First-principles data

| formula | space group | theory | average volume per atom [A^3/atom] | experimental value |
|---|---|---|---|---|
| NaLaTc2O6 | Pmn2_1 | r2SCAN+rVV10 | 11.8 | - |
| GdCrBeB6 | Imm2 | DFT (PBE) | 9.0 | - |
| LiMnAlAs2 | P-4m2 | DFT (r2SCAN) | 21.2 | - |
| Cs2AgAsCl6 | Amm2 | r2SCAN+rVV10 | 29.1 | - |
| HfZr2Bi3 | Cmcm | DFT (r2SCAN) | 25.1 | - |
| LaAg2BiTe4 | P2/m | r2SCAN+rVV10 | 30.1 | - |
| Li7In3O8 | P-3m1 | DFT (r2SCAN) | 10.0 | - |
| CsBaAu3 | Pm-3m | r2SCAN+rVV10 | 44.9 | - |
| double perovskite Rb2KScF6 | Fm-3m | DFT (r2SCAN) | 18.4 | volume 18.34 Å³/atom (300 K, diffraction) |
| SrZnPF | P4/nmm | DFT (r2SCAN) | 18.1 | volume 18.31 Å³/atom (diffraction) |
| CrVO3(OH) | Pm | r2SCAN+U+rVV10 | 8.8 | - |
| L12 vanadium trialuminide | - | DFT (r2SCAN) | 15.1 | - |
| Si2O3(SO4) | C2 | r2SCAN0 | 14.2 | - |
| Ba2ZnO2Te | P4/mmm | r2SCAN+rVV10 | 21.8 | - |
| YbOBr (ytterbium oxybromide) | Pmmn | r2SCAN+D4 | 22.9 | YbOBr (P4/nmm): volume 19.84 Å³/atom (diffraction) |
| Li2Fe3MoO8 | C2 | r2SCAN+U | 10.9 | - |